DFT results

compound & symmetry & theory & mean atomic volume [Å3/atom] & experimental value \\
\hline
Sc2AlSi & Amm2 & DFT-r2SCAN & 20 & - \\
Er5 Sb3 & P6$_{3}$/mcm & r2SCAN+rVV10 & 26 & Er5 Sb3 (Pnma): volume 26.66 Å³/atom (diffraction) \\